{"formula": "VMnFe₄", "sg": "F4̄3m, #216", "xc": "BEEF-vdW", "remark": "doubtful", "density of electronic states g(E) within roughly 0.2 eV on either side of the Fermi level [states/eV per atom]": 0.836, "spin polarisation of the electronic states near the Fermi level [%]": -17.62, "largest on-site spin moment [Bohr magnetons]": 3.490}
{"formula": "Kr", "sg": "Fm3̄m, #225", "case": "at 4 GPa", "xc": "HSE06+BSE", "optical transition energy (median) [eV]": 11.05}
{"formula": "brannerite-type UTi₂O₆", "xc": "DFT-r2SCAN", "atomic volume [Å^3/atom]": 12.5, "experiment": "volume = 12.45 Å³/atom (diffraction)"}
{"formula": "VNi₅Cu₂", "sg": "I4/mmm, #139", "case": "+2.4% biaxial strain in the (001) plane, other dimensions held", "xc": "DFT-r2SCAN", "calculated band gap Eg [eV]": 0.00}
{"formula": "Cu3PtZn", "sg": "C2/c", "xc": "DFT-r2SCAN", "mean distance d_avg of the 12 nearest atoms from the Pt site [Å]": 2.623}
{"formula": "Ba₂HfGeO₆", "sg": "P4/mmm, #123", "case": "+2% uniaxial strain along [100]", "xc": "DFT (LDA)", "atomic volume [Å^3/atom]": 13.1}
{"formula": "ScNbRu", "sg": "Pmmm, #47", "xc": "DFT (LDA)", "density of electronic states g(E) within roughly 0.4 eV on either side of the Fermi level [states/eV per atom]": 0.832}
{"formula": "Mn₂₃C₆", "sg": "Fm3̄m, #225", "case": "at 4.5 GPa", "xc": "PBEsol+DMFT", "calculated band gap Eg [eV]": 0.00}